Compound & Symmetry & Method & Remark & top zone-centre optical mode [cm^-1] & expt. \\
\hline
TaVGe & P4/nmm & MACE-MPA-0 (machine-learned potential) & without LO-TO splitting & 286 & - \\
scheelite-type PbWO4 & - & GGA-PBEsol & without LO-TO splitting & 899 & highest zone-centre phonon = 906 cm⁻¹ (scheelite, 300 K, Raman scattering) \\